DFT results

Compound  Symmetry  Case  Theory  Remark  ΔH$_f$ [eV per atom]  experiment
NbLuLa$_2$O$_7$  Ama2  -  LDA  -  -3.72  -
GeC3O8  C2  -  optB88-vdW  -  -1.21  -
ScInSi2O7  C2/c  -  LDA  doubtful: it includes the strain energy of another functional's geometry  -3.08  -
ordered NiGe$_{0.25}$Si$_{0.75}$  Pm  -  LDA  -  -0.54  -
VTiNb$_2$Se$_8$  C2/m  -  WC  doubtful: it includes the strain energy of another functional's geometry  -0.76  -
ordered In$_{0.4}$Ga$_{0.6}$P  R3m  -  r2SCAN  doubtful: it includes the strain energy of another functional's geometry  -0.42  -
In3Au2AlSb6  C222  -  PBE+D3  doubtful: it includes the strain energy of another functional's geometry  0.02  -
TiZrO4  R-3m  -  LDA  doubtful: it includes the strain energy of another functional's geometry  -3.48  TiZrO4 (alloy, Pbcn): formation enthalpy -2024 kJ/mol (298 K, oxide-melt solution calorimetry)
Fe2CoNi  P2/m  -  PBEsol  -  0.04  -
AlGaYN$_3$  Cm  Cm order with 29% unlike pairs  r2SCAN  doubtful: it includes the strain energy of another functional's geometry  -1.36  -
A15 GaV$_3$  -  -  PBEsol  -  -0.19  -
Al$_3$NP$_2$  I$\bar{4}$m2  -  PBE  -  -0.66  -
YBaSiH  P$\bar{6}$m2  -  MS2  doubtful: it includes the strain energy of another functional's geometry  -0.50  -
Ti$_2$LaLiO$_6$  P4/mmm  -  PBEsol  -  -3.12  -
AlMn$_6$Si  Pm$\bar{3}$  -  LDA  doubtful: it includes the strain energy of another functional's geometry  -0.19  -
PbCdSnH2  P3m1  -  MACE-MPA-0 (machine-learned potential)  -  0.25  -
In$_2$CdGeO$_6$  R3  -  SevenNet-l3i5 (machine-learned potential)  -  -1.48  -
PbGeSi2O8  P3m1  -  revTPSS  doubtful: it includes the strain energy of another functional's geometry  -1.79  -
Zr$_2$CO  R$\bar{3}$m  -  PBEsol  doubtful: it includes the strain energy of another functional's geometry  -1.91  -
cubic perovskite TiBaO$_3$  -  started as Pm-3m  LDA  -  -3.76  TiBaO3 (P4mm): formation enthalpy -1659.8 kJ/mol, or -3.4405 eV/atom (298 K)
CdMg$_2$O$_3$  Immm  -  PBE  -  -2.05  -
SrPt2As2  P4/nmm  -  MACE-MPA-0 (machine-learned potential)  -  -0.77  -
HgS  P6$_3$mc  started as P63mc (form 1)  r2SCAN  doubtful  -0.19  HgS (phase not stated): formation enthalpy -58.2 kJ/mol (298 K)
ordered Ge$_{0.75}$Si$_{0.25}$O$_2$  P2/m  -  SevenNet-l3i5 (machine-learned potential)  -  -1.84  -